Calculated properties

Compound; Space group; Case; Theory; Wave-like tunneling fraction of κ_L at 300 K from the Boltzmann transport equation with a machine learning potential [%]; Γ_4ph/Γ_total of heat-carrying modes (300 K, BTE, ML potential) [%]; MFP below which phonons contribute 50% of κ_lat at 300 K (ML potential, BTE) [nm]; Lattice thermal conductivity along the a axis at 300 K from the Boltzmann transport equation with a machine learning interatomic potential [W m⁻¹ K⁻¹]; MLIP-based phonon thermal conductivity in the b direction at 300 K from Boltzmann transport theory [W m⁻¹ K⁻¹]; Lattice contribution to the c-axis thermal conductivity at 300 K from Boltzmann transport theory with a machine learning potential (MLP) [W m⁻¹ K⁻¹]; expt.
triclinic Lu₄Hf₃O₁₂; P1̄; temperature: 300; Boltzmann equation in PET-MAD, on a structure that the potential relaxed and DFT didn't; 17.38; 5.7; 40.7; 3.74; 3.49; 3.30; -
orthorhombic CsAgThS₃; Cmcm; temperature: 300; Boltzmann equation in PET-OMat, on a structure that the potential relaxed and DFT didn't; 7.02; 19.8; 9.8; 2.23; 0.38; 1.41; -
tetragonal ordered AlSb₀.₅As₀.₅; I4̄2d; temperature: 300; Boltzmann equation in PET-MAD, on a structure that the potential relaxed and DFT didn't; 0.80; 16.5; 308.1; 32.87; 32.87; 30.73; -
HgCd4S5; R3m; temperature: 300; Boltzmann equation in PET-MAD, on a structure that the potential relaxed and DFT didn't; 5.90; 29.0; 19.3; 2.91; 2.91; 1.21; -
tetragonal magnesium ditantalate; P4₂/mnm; temperature: 300; Boltzmann equation in PET-MAD, on a structure that the potential relaxed and DFT didn't; 16.97; 12.7; 7.8; 3.73; 3.73; 3.96; -
huntite-type terbium gallium borate; -; temperature: 300; Boltzmann equation in PET-OMat, on a structure that the potential relaxed and DFT didn't; 16.65; 11.9; 7.4; 2.92; 2.92; 4.34; -
rhombohedral aluminum(III) oxide; R3̄c; temperature: 300; Boltzmann equation in PET-MAD, on a structure that the potential relaxed and DFT didn't; 2.28; 4.1; 39.2; 29.97; 29.97; 33.78; thermal conductivity = 36.3 W/(m K) (in the basal plane, 295 K, beam-offset frequency-domain thermoreflectance), thermal conductivity = 35 W/(m K) (α (sapphire), single crystal, along c)
LaZnPO; P4/nmm; temperature: 300; Boltzmann equation in PET-MAD, on a structure that the potential relaxed and DFT didn't; 1.27; 6.7; 29.2; 10.52; 10.52; 3.96; -
rhombohedral Sc₆WO₁₂; R3̄; temperature: 300; Boltzmann equation in PET-MAD, on a structure that the potential relaxed and DFT didn't; 16.50; 7.3; 28.3; 4.49; 4.49; 6.70; -
ZnNiMnO4; P4322; temperature: 300, grain: 20; Boltzmann equation in PET-OMat, on a structure that the potential relaxed and DFT didn't; 1.97; 4.1; 150.1; 19.87; 19.87; 21.73; -
monoclinic NaTe₂IO₈; C2/c; temperature: 300; Boltzmann equation in PET-MAD, on a structure that the potential relaxed and DFT didn't; 13.86; 7.8; 17.9; 3.06; 1.48; 3.08; -
trigonal Mg₂Al₂S₅; P3̄m1; temperature: 300, grain: 20; Boltzmann equation in PET-MAD, on a structure that the potential relaxed and DFT didn't; 1.76; 5.7; 25.8; 15.01; 15.01; 0.87; -
MgAl2SiN4; Pmn21; temperature: 300; Boltzmann equation in PET-MAD, on a structure that the potential relaxed and DFT didn't; 0.00; 2.0; 242.4; 93.74; 93.41; 98.44; -
cubic calcium monotelluride; Fm3̄m; temperature: 300; Boltzmann equation in PET-MAD, on a structure that the potential relaxed and DFT didn't; 0.71; 11.2; 30.2; 8.47; 8.47; 8.47; -
hexagonal cadmium monosulfide; P6₃mc; temperature: 300; Boltzmann equation in PET-MAD, on a structure that the potential relaxed and DFT didn't; 0.43; 34.9; 135.4; 11.88; 11.88; 13.31; "CdS (greenockite, P63mc): thermal conductivity = 14 W/(m K) (in the basal plane); CdS (phase not stated): thermal conductivity = 0.2 W/(cm K) (along c, 300 K, lattice part)"
chalcopyrite zinc silicon diarsenide; -; temperature: 300; Boltzmann equation in PET-MAD, on a structure that the potential relaxed and DFT didn't; 0.72; 9.6; 238.1; 25.40; 25.40; 22.95; thermal conductivity = 14 W/(m K) (298 K), thermal conductivity = 0.14 W/(cm K), or 14 W/(m K) (300 K)